Calculated properties

At the MS0 level, Ag2BaSe4Tl in I-42m shows an energy of formation of -0.68 eV per atom.

According to DFT-r2SCAN, Ru4Ta5W in P4/mmm has an energy of formation of -0.33 eV per atom.

At the rVV10 level, C6H22N2O6P2 in P2_1/c shows an energy of formation of -0.67 eV per atom.

At the DFT-r2SCAN level, AgCoRuV in Pmmm (remark: doubtful) shows an energy of formation of 0.18 eV per atom.

At the PBEsol+D3(BJ) level, C4HP5 in P21/c (remark: doubtful: it includes the strain energy of another functional's geometry) shows an energy of formation of 0.79 eV per atom.

According to DFT-PBEsol, Ge8S5SeTe2 in P2/m has an energy of formation of -0.18 eV per atom.

According to DFT-r2SCAN, ClCoO6Rb in P312 has an energy of formation of -0.40 eV per atom.

According to DFT-PBEsol, In2ScTe4 in Imma has an energy of formation of -0.55 eV per atom.

According to DFT-r2SCAN, GeI2O2Sn in P4mm (remark: doubtful: it includes the strain energy of another functional's geometry) has an energy of formation of -0.88 eV per atom.

At the DFT-HSE06 level, Cu3Ta in Pmmn (remark: doubtful: it includes the strain energy of another functional's geometry) shows an energy of formation of 0.18 eV per atom.

According to MACE-MPA-0 (machine-learned potential), La6O2Sn3 in I4/mmm has an energy of formation of -1.59 eV per atom.

According to DFT-HSE06, In2Pd in I4/mcm has an energy of formation of -0.53 eV per atom.

At the vdW-DF2 level, TaMoCN in P3m1 (P3m1 order with 6% unlike pairs) (remark: doubtful: it includes the strain energy of another functional's geometry) shows an energy of formation of -0.50 eV per atom.

At the DFT-PBEsol level, C3Hf4In in P6_3/mmc shows an energy of formation of -0.90 eV per atom.

In experiments on Al3Pt5 (Pbam), the formation enthalpy is -704 kJ/mol (quoted from the de Boer and Pretorius compilations). At the TM level, Al3Pt5 in Cmmm (remark: doubtful: it includes the strain energy of another functional's geometry) shows an energy of formation of -0.87 eV per atom.

According to DFT-r2SCAN, BaCo2F6 in P-31m has an energy of formation of -2.90 eV per atom.

At the AM05 level, GeSiTi2 in Pmc2_1 (remark: doubtful: it includes the strain energy of another functional's geometry) shows an energy of formation of -0.77 eV per atom.

According to TM, Cl2HK in R-3m (remark: doubtful: it includes the strain energy of another functional's geometry) has an energy of formation of -1.27 eV per atom.

At the DFT-r2SCAN level, Cr4InNiSe8 in F-43m shows an energy of formation of -0.73 eV per atom.

At the DFT (LDA) level, BiNi8CuSn2 in P3m1 (remark: doubtful: it includes the strain energy of another functional's geometry) shows an energy of formation of 0.06 eV per atom.

According to PET-OMat-S (machine-learned potential), Ga4BP5 in R3m has an energy of formation of -0.27 eV per atom.

According to rVV10, S4Se2Sn2V in C2/m has an energy of formation of -0.50 eV per atom.

At the TPSS level, Se2Zr in R-3m (remark: doubtful: it includes the strain energy of another functional's geometry) shows an energy of formation of -1.40 eV per atom.

At the DFT-HSE06 level, Cs4Pd2SeTe3 in Cmc2_1 (Cm order with 50% unlike pairs) shows an energy of formation of -0.99 eV per atom.

At the DFT-r2SCAN level, Cl8Hg2In2Pd in C2/m (remark: doubtful: it includes the strain energy of another functional's geometry) shows an energy of formation of -0.84 eV per atom.

At the DFT-PBEsol level, Au2CuIn2 in P-3m1 shows an energy of formation of -0.15 eV per atom.

According to MACE-MPA-0 (machine-learned potential), Li3AsS3Te in R3m has an energy of formation of -0.72 eV per atom.

At the DFT-r2SCAN level, SnGe12Si in R3m shows an energy of formation of 0.03 eV per atom.

According to AM05, Co4Ga3Pb in R-3m (remark: doubtful: it includes the strain energy of another functional's geometry) has an energy of formation of -0.08 eV per atom.

According to PET-MAD-S 1.6 (machine-learned potential), HfPt2SSe5 in P3m1 (remark: doubtful: it includes the strain energy of another functional's geometry) has an energy of formation of -0.81 eV per atom.

At the SG4 level, As2La8S3Sb2Se in C2/m (remark: doubtful: it includes the strain energy of another functional's geometry) shows an energy of formation of -1.74 eV per atom.

According to DFT-PBEsol, Se4SiZn2 in Fd-3m has an energy of formation of -0.33 eV per atom.